Compound; Symmetry; Case; Method; Mean atomic volume [A^3/atom]; lab value
Li2Pt2B; P4/mbm; -; PBEsol; 13; -
rhombohedral Sc2O3; R-3c; -; r2SCAN+rVV10; 12; Sc2O3 (Ia-3): volume 11.89 Å³/atom (296 K, diffraction)
monoclinic Be2PtSe3; Cc; -; r2SCAN; 19; -
trigonal SrTa2O6; P-31m; -; r2SCAN; 14; SrTa2O6 (Pnma): volume 13.12 Å³/atom (diffraction)
Be2Nb2O5; R3m; -; r2SCAN; 10; -
hexagonal CsW3O9; P6/mmm; -; r2SCAN; 14; -
YRh2B2; I4/mmm; -; PBE; 14; -
rhombohedral PdZrSe2S2; R-3m; non-spin-polarized; r2SCAN+rVV10; 23; -